With r²SCANh, of the electrons alone, at long wavelengths, we obtain for Li$_{5}$Sc$_{4}$NbRh$_{4}$CdSn$_{5}$ in I$\bar{4}$ an index of refraction of 4.267 and an optical birefringence of 0.010. With Boltzmann equation in PET-MAD, on a structure that the potential relaxed and DFT didn't, we obtain for CsSn3BiSb2 in Pnma (temperature: 300) a mean phonon thermal conductivity κ$_{ph}$ at 300 K from the Peierls-Boltzmann equation with a learned interatomic potential of 0.71 W/mK, a lattice contribution to the thermal conductivity at 300 K, maximum over all directions (Boltzmann transport, machine-learnt potential) of 1.49 W/mK, a smallest eigenvalue of κ$_{lat}$ (ML potential, phonon BTE, T = 300 K) of 0.28 W/mK, a max/min LTC anisotropy at 300 K (MLIP-BTE) of 5.33, an average isotopically pure lattice thermal conductivity at 300 K (BTE, machine-learning potential) of 0.72 W/mK and a mode-averaged relative phonon linewidth ⟨Γ/ω⟩ (MLFF + BTE, 300 K) of 1.79 %. Calculations on protoenstatite (magnesium metasilicate) with r²SCAN yield a B$_{0}$ of 116 GPa. When it is measured, the bulk modulus is 112 GPa (protoenstatite, 298 K, adiabatic). With r²SCAN, Reuss's bound at 300 K, we obtain for Li$_{3}$Ag$_{2}$F$_{4}$ in P$\bar{3}$m1 a Reuss bulk modulus K$_{R}$ at 300 K (r2SCAN) of 72.4 GPa. With a photodiode's simulation (drift-diffusion, with HSE06's gap and AMSET on r²SCAN's bands), we obtain for Lu4In2O9 in P-3c1 (wavelength: 213, thickness: 1200, diameter: 40, bias: 3, gap: HSE06, bands: semilocal) a photodiode 3 dB bandwidth of 15.15 GHz, a quantum efficiency η at λ = 213 nm of 100 %, an efficiency-bandwidth product of 15.15 GHz and a saturation photocurrent density of 2360.9 A/cm². With r²SCAN, we obtain for lithium cyanamide in I4/mmm a total (electronic + ionic) dielectric constant of 5.0. With HSE, we obtain for GdNb3O6 in P6322 a calculated band gap of 2.13 eV. Calculations on CsNaPdP$_{2}$ in Cmcm with r²SCAN+rVV10 yield a magnetic moment of 0.00 μ_B/atom. Calculations on CsRbGa$_{2}$TaO$_{5}$(AsO$_{4}$) in P2$_{1}$ with r²SCAN yield a calculated minimum direct band gap of 3.76 eV. Calculations on NbMo$_{2}$Ga in P4$_{2}$/mmc with r²SCAN yield a ρ of 9.36 g cm⁻³, a decomposition energy (negative if stable) of 34 meV/atom, a cohesive energy per atom of 5.35 eV per atom and a density of states at the Fermi energy of 0.50 per eV per atom. Calculations on Zr$_{5}$Te$_{4}$ in I4/m with r²SCAN, with independent particles yield a 365 nm k value of the film of 1.73 and a Re(ñ) of the film at 365 nm of 2.50. With r²SCAN, we obtain for the (310) surface of Th3As4 in I-43d (remark: may be polar) a specific surface energy of 1.22 J/m2. With r²SCAN, for the best-conducting or the mean polarisation, we obtain for Hf$_{4}$V$_{3}$C$_{3}$Cl$_{7}$F in P3m1 (wavelength: 555, thickness: 200) (remark: above a zero of ε1 at 1.34 eV that is too damped to count) a lowest plasmon resonance energy (max-conductivity or avg. polarization) of 21.18 eV. With r²SCAN+U, we obtain for Lu$_{2}$Cu$_{6}$ScIn$_{3}$O$_{12}$ in P$\bar{3}$1m an enthalpy of formation of -2.04 eV per atom. With r²SCAN+rVV10, we obtain for Sr$_{7}$YO$_{8}$ in Fm$\bar{3}$m an enthalpy of formation of -3.04 eV per atom. Calculations on OsBeSi in I4mm with r²SCAN+rVV10 yield a shear elastic modulus of 211 GPa and an E-modulus of 498 GPa. Calculations on BaMgZn$_{4}$ in P6/mmm with r²SCAN yield a mean atomic volume of 22.0 Å^3/atom. Calculations on Sb$_{2}$Te in P$\bar{3}$m1 with r²SCAN+D4 yield a shear elastic modulus of 13 GPa and an E-modulus of 36 GPa. Calculations on MgAlSbTe in Pna21 with HSE yield an enthalpy of formation of -0.55 eV per atom. With r²SCAN+U, we obtain for CdVO3 in Cmcm (temperature: 300) (remark: without scattering by spins) a r2SCAN+U Boltzmann-transport lattice thermal conductivity κ$_{l}$ along the highest-κ direction at 300 K of 5.33 W/mK, a r2SCAN+U BTE mean phonon thermal conductivity at 300 K neglecting phonon-isotope scattering of 3.41 W/mK, a BTE-calculated LTC along the a axis at 300 K using r2SCAN+U of 2.67 W/mK, a κ$_{lat}$,b (300 K, BTE, r²SCAN+U) of 2.20 W/mK and a r²SCAN+U Boltzmann transport lattice thermal conductivity κ$_{lat}$ along [001] at 300 K of 5.33 W/mK. Calculations on NaGa$_{3}$SnP$_{4}$ in P3m1 (temperature: 300) with HSE yield a κ$_{L}$ along the highest-κ$_{L}$ direction (BTE, HSE06, 300 K) of 10.65 W/mK, an average isotopically pure lattice thermal conductivity at 300 K (BTE, HSE06) of 7.89 W/mK, a proportion of heat-carrying phonon scattering due to 4-phonon interactions at 300 K (Peierls-Boltzmann equation, HSE06 hybrid functional) of 18.3 %, a phonon mean free path at 50% cumulative lattice thermal conductivity at 300 K (BTE, HSE06) of 39.2 nm, an aa component of the lattice thermal conductivity tensor at 300 K (phonon Boltzmann equation, DFT-HSE06) of 10.65 W/mK and a lattice thermal conductivity κ$_{b}$ at 300 K from HSE06 BTE calculations of 10.65 W/mK. Calculations on CaMnNI in Pmmn with HSE06+D3 yield a dominant Raman peak frequency from the HSE06 hybrid functional of 491 cm-1, a Raman scattering efficiency of the strongest peak above 50 cm⁻¹ (HSE06) of 838.9 10⁻⁹ per cm and steradian, a HSE06 Raman efficiency summed over all non-longitudinal modes above 50 cm⁻¹ of 1915.8 10⁻⁹ per cm and steradian, a strongest-peak-to-total Raman area ratio A$_{peak}$/A$_{total}$ (HSE06) of 44 % and a HSE06 maximum zone-center phonon frequency without the non-analytical term correction of 505 cm-1. With Boltzmann equation in PET-MAD, on a structure that the potential relaxed and DFT didn't, we obtain for Rb$_{2}$TlSbTe$_{3}$ in P2$_{1}$3 (temperature: 300) a mean phonon thermal conductivity κ$_{ph}$ at 300 K from the Peierls-Boltzmann equation with a learned interatomic potential of 0.28 W/mK, a lattice contribution to the thermal conductivity at 300 K, maximum over all directions (Boltzmann transport, machine-learnt potential) of 0.28 W/mK, a smallest eigenvalue of κ$_{lat}$ (ML potential, phonon BTE, T = 300 K) of 0.28 W/mK, a max/min LTC anisotropy at 300 K (MLIP-BTE) of 1.00, an average isotopically pure lattice thermal conductivity at 300 K (BTE, machine-learning potential) of 0.28 W/mK and a mode-averaged relative phonon linewidth ⟨Γ/ω⟩ (MLFF + BTE, 300 K) of 5.48 %. Calculations on antimony tetroxide in R32 with r²SCAN+rVV10 yield a ρ of 6.13 g cm⁻³, a decomposition energy (negative if stable) of 213 meV/atom, a cohesive energy per atom of 4.19 eV per atom and a density of states at the Fermi energy of 0.11 per eV per atom. Measurements on SbO2 (cervantite, Pna21) find a density of 6.64 g/cm³. Measurements on SbO2 (phase not stated) find a cohesive energy of 4.1853 eV per atom (0 K). Calculations on BaAu$_{2}$SiSe$_{4}$ in I222 with r²SCAN+rVV10 yield a B$_{0}$ of 35 GPa. With r²SCAN, we obtain for the (221) surface of V$_{2}$FeB$_{2}$ in P4/mbm a specific surface energy of 3.70 J/m2. Calculations on YCoSn in P$\bar{6}$2m with r²SCAN yield a max. atomic moment of 1.57 μB, a J$_{s}$ of 0.00 T, an abs(P(E$_{F}$)) of 0.00 % and a FM stabilisation energy against the most favourable competing order of -7 meV per magnetic atom. With r²SCANh, we obtain for CdSnGeP$_{2}$Cl$_{2}$ in P3m1 a calculated band gap of 1.54 eV. With r²SCAN+rVV10, we obtain for Ti$_{3}$Ag in Pm$\bar{3}$m a mean atomic volume of 17.2 Å^3/atom. In experiments on Ti3Ag (P4/mmm), the volume is 17.31 Å³/atom (diffraction). Calculations on PbTi3O7 in C2 with r²SCAN yield a mean atomic volume of 11.7 Å^3/atom. Calculations on orthorhombic perovskite dysprosium cobaltite with r²SCAN+U yield a shear elastic modulus of 112 GPa and an E-modulus of 288 GPa. With r²SCAN+U, we obtain for Lu$_{2}$Cu$_{2}$O$_{5}$ in Pna2$_{1}$ a magnetic moment of 0.00 μ_B/atom.